Computed values

With r2SCAN, we obtain for pyrochlore Nd<sub>2</sub>Sn<sub>2</sub>O<sub>7</sub> a B<sub>0</sub> of 181 GPa. Experimentally, Nd2Sn2O7 (Fd-3m) has a bulk modulus of 199.2 GPa (powder, ultrasonic resonance). With r2SCAN, we obtain for LuSc<sub>3</sub>Ir<sub>4</sub> (space group Im-3m) a B<sub>0</sub> of 175 GPa. Calculations on Ti7Ta5C9 (space group Cm) with r2SCAN yield a B<sub>0</sub> of 248 GPa. Calculations on ScBeB<sub>4</sub> (space group Cmmm) with r2SCAN yield a B<sub>0</sub> of 195 GPa.